{"formula": "LaScNi2", "sg": "Amm2", "xc": "HSE06 hybrid DFT", "density of electronic states g(E) within roughly 0.2 eV on either side of the Fermi level [states/eV per atom]": 0.524, "Fermi velocity averaged over the Fermi surface [10⁵ m/s]": 4.245}
{"formula": "SrCd2TeO6", "sg": "R-3", "xc": "HSE06 hybrid DFT", "theoretical bandgap [eV]": 3.31}
{"formula": "RbYTe2", "sg": "R3m", "case": "in the CsYTe2 lattice", "xc": "r2SCAN meta-GGA", "theoretical minimum direct band gap [eV]": 2.172}
{"formula": "Ag2GeSeTe", "sg": "P21/m", "xc": "revM06", "theoretical minimum direct band gap [eV]": 2.183}
{"formula": "MnNi7", "sg": "Fm-3m", "case": "(001) plane strained biaxially by -0.75%", "xc": "r²SCAN+rVV10", "density of electronic states g(E) within roughly 0.2 eV on either side of the Fermi level [states/eV per atom]": 0.885, "spin polarisation in the vicinity of the Fermi level [%]": -68.70, "largest on-site spin moment [Bohr magnetons]": 3.538, "energy relative to the unstrained structure [meV per atom]": 0.978, "average in-plane stress (tensile positive) [GPa]": -2.092}
{"formula": "Cd2Hg3Te5", "sg": "R3m", "case": "(0001) plane strained biaxially by -1%", "xc": "r2SCAN meta-GGA", "length of lattice vector a [angstrom]": 4.601, "length of lattice vector c [angstrom]": 57.25, "density [g/cm^3]": 6.953, "mean nearest-neighbour distance [angstrom]": 2.830, "minimum first-shell coordination distance d_min of Te [angstrom]": 2.826, "distance from tellurium to the furthest atom in its first coordination sphere [angstrom]": 2.846}
{"formula": "LiAgAl2S4", "sg": "I-4", "xc": "r2SCAN meta-GGA", "electron effective mass [m₀]": 0.30}
{"formula": "Cd5ZnS5Se", "sg": "P3m1", "xc": "PET-MAD-S 1.6 (machine-learned potential)", "formation energy per atom [eV/atom]": -0.84}
{"formula": "RbTlPb2Cl6", "sg": "R3", "xc": "DFT (PBEsol)", "reciprocal of the direction-averaged inverse hole effective mass [m₀]": 0.441, "modulus of rigidity (Hill average) [GPa]": 5.62, "Hill Young's modulus E_H [GPa]": 15.52, "elastic constant C11 [GPa]": 34.53, "elastic constant C12 [GPa]": 23.48}
{"formula": "Al2S3", "sg": "Imm2", "case": "in the Al2Se3 lattice", "xc": "GLLB-SC", "theoretical bandgap [eV]": 4.45, "experiment": "unstrained Al2S3 (P61): band gap = 4.1 eV"}
{"formula": "Tl3TaS4", "sg": "I-43m", "xc": "DFT (PBEsol)", "remark": "without LO-TO splitting", "highest Γ-point phonon frequency [cm⁻¹]": 422}
{"formula": "CsSc2F7", "sg": "Cmmm", "xc": "DD-RSH-CAM", "theoretical bandgap [eV]": 12.12}
{"formula": "MgCd3Se3Te", "sg": "P3m1", "xc": "HSE06 hybrid DFT", "average volume per atom [Å³ per atom]": 29.9}
{"formula": "M-YTaO4", "sg": "C2/c", "case": "+1% uniaxial strain along [100]", "xc": "PET-OMAD-S (machine-learned potential)", "average volume per atom [Å³ per atom]": 12.1, "experiment": "unstrained YTaO4 (P2/c): volume = 12.22 Å³/atom (diffraction)"}
{"formula": "cinnabar-type HgTe", "case": "+2% equibiaxial strain in (11-20), other strain components zero", "xc": "PET-OMAD-S (machine-learned potential)", "lowest zone-centre optic mode frequency (negative when imaginary) [cm⁻¹]": 13.75}
{"formula": "InGa3As3Sb", "sg": "P3m1", "xc": "DFT-LDA", "average volume per atom [Å³ per atom]": 24.9}
{"formula": "CrMn2Ga", "sg": "Fm-3m", "case": "+2.4% biaxial strain in the (001) plane, other dimensions held", "xc": "r2SCAN meta-GGA", "remark": "doubtful: the run may have ended in a false, metastable or unconverged electronic or spin state; without LO-TO splitting", "highest Γ-point phonon frequency [cm⁻¹]": 251}
{"formula": "Mg7S2Se3Te2", "sg": "R3m", "xc": "DFT (PBEsol)", "electron effective mass [m₀]": 0.21}
{"formula": "Hg2GeSiBi4", "sg": "I-4", "xc": "r²SCAN+rVV10+SOC", "theoretical bandgap [eV]": 0.00}
{"formula": "SrNi2Si2N", "sg": "I4/mmm", "case": "+2% strain applied along the [100] axis", "xc": "r²SCAN-L", "density of electronic states g(E) within roughly 0.2 eV on either side of the Fermi level [states/eV per atom]": 0.342, "energy relative to the unstrained structure [meV per atom]": 2.360, "stress along the uniaxial loading direction (positive for tension) [GPa]": 2.619}
{"formula": "Cd2Zn4S5Se", "sg": "R3m", "xc": "PET-MAD-S 1.6 (machine-learned potential)", "average volume per atom [Å³ per atom]": 21.9}
{"formula": "LaY4Cd", "sg": "P4/mmm", "xc": "SevenNet-0 (machine-learned potential)", "lowest zone-centre optic mode frequency (negative when imaginary) [cm⁻¹]": 26.13}
{"formula": "KLiBe2Sb2", "sg": "P-3m1", "xc": "r2SCAN meta-GGA", "density [g/cm^3]": 3.849, "mean nearest-neighbour distance [angstrom]": 2.703, "length of lattice vector a [angstrom]": 4.200, "length of lattice vector c [angstrom]": 8.688, "avg. NN distance at the Sb site (3 neighbors) [angstrom]": 2.495}
{"formula": "LaBr2", "sg": "R3m", "case": "(0001) plane strained biaxially by +2.4%", "xc": "rVV10", "average volume per atom [Å³ per atom]": 34.8, "experiment": "unstrained LaBr2 (P63/mmc): volume = 33.71 Å³/atom (diffraction)"}